Computed values

Compound; Space group; Case; measured; Functional; Calculated lowest direct bandgap [eV]
Tl2SnCd2Te4; C2/m; on the lattice of Tl2SnZn2Te4; -; HISS+SOC; 1.386
BN; R3m; -; BN (hexagonal (layered), P63/mmc): smallest direct gap 6.42 eV (film, 300 K, photocurrent excitation spectroscopy); HSE06; 8.987